DFT results

[HSE06@PBE] Na2Be3S4 [P-6m2], +2.4% biaxial strain in the (0001) plane: calculated E_gap = 3.5 eV
[LDA (VWN)] Ir-Cu compound Ir2Cu [I4/mcm], constrained to the Co2Cu lattice: mean density of states in a window of roughly ±0.2 eV centred on E_F = 1.247 states/eV per atom
[Stillinger-Weber (force field)] cadmium mercury zinc sulfide (Cd2HgZnS4) [P3m1], uniaxial strain ∥ [11-20]: -2%: E(ε) − E(0) = 2.989 meV atom⁻¹, uniaxial normal stress (compression negative) = -2.030 GPa
[rigid-ion Morse (force field)] ZrGe2SiO8 [Cmmm], -1.6% equibiaxial strain in (001): atomic volume = 10 Å^3/atom
[DFT (LDA)] AsI3 [P-31m]: atomic volume = 35 Å^3/atom; vs experiment: AsI3 (R-3): volume = 40.19 Å³/atom (diffraction)
[LAK] tungsten telluride (WTe2), freestanding sheet: conduction band minimum below the vacuum level = 3.6 eV
[DFT-r2SCAN] GaB2N2P [P3m1] (remark: without LO-TO splitting): highest optical phonon frequency at Γ = 989 1/cm
[PET-OMat-S (machine-learned potential)] Al3AsSb2 [P3m1]: incompressibility = 53 GPa